NbWS3Se, Sb substituting for Se in a sheet, 1 in 6 by r2SCAN-L (remark: doubtful) → work function 5.80 eV
BiMg6SbN [F-43m] by LAK → density of states within about 0.4 eV of the Fermi level 0.377 states/eV per atom, energy of mixing from Mg6Bi2N and Mg6Sb2N in the Fm-3m structure 4.823 meV/atom
Ga2Al5P4As3 [R3m], N substituting for P (site 3 of 4), 1 in 16 by DFT (r2SCAN) → substitution energy 0.41 eV
RhPdCuAl [F-43m], neutral Rh-on-Pd antisite, 32-atom cell by hybrid DFT (HSE06) → density of states within about 0.4 eV of the Fermi level 0.280 states/eV per atom
NiCo2AgF8, film with its surfaces parallel to the (010) planes, ~10 Å thick, indexed on the ordered crystal's axes by DFT (r2SCAN) (remark: not the ground state) → work function 6.52 eV
strontium zinc oxide [R-3m] by DFT-PBEsol → volume 18.4 Å³ per atom [experiment: SrZnO2 (Pnma): volume 13.90 Å³/atom (diffraction)]
AlPt6Mg5 [Immm], V(Mg)⁰ (site 1 of 3), 24-atom cell, chemical potentials of the pure elements by PET-MAD-S 1.6 (machine-learned potential) → formation energy 2.26 eV
CuNi [R-3m], Co(Ni) (next to 3 Cu and 9 Ni), with 25% cobalt by DFT (r2SCAN) → lattice constant a 2.483 Å, lattice constant c 49.26 Å, mean distance from the doped site to its 12 nearest neighbours 2.492 Å, change in volume per atom 0.478 %
Y3Sb2S [P-3m1] by AM05 → density of states within about 0.4 eV of the Fermi level 0.311 states/eV per atom
NbRb2Cl6 [Fm-3m], vanadium incorporated on the niobium sublattice, 1/4 substitution by hybrid DFT (HSE06) → net spin moment of the cell 4 μB, largest spin moment on one atom 1.886 μB
Hg2ZnSe3 [Cm] by PET-OMat-S+D3(BJ) (machine-learned potential) → shear modulus (Hill average) 16.82 GPa, Young's modulus (Hill average) 45.53 GPa, Poisson's ratio (Hill average) 0.354, longitudinal speed of sound in a polycrystal 3.210 km/s, transverse speed of sound in a polycrystal 1.528 km/s, elastic Debye temperature 170.5 K
Sc3Ni2Ga [P4/mmm] by optB86b-vdW (remark: doubtful: it includes the strain energy of another functional's geometry) → formation energy -0.57 eV per atom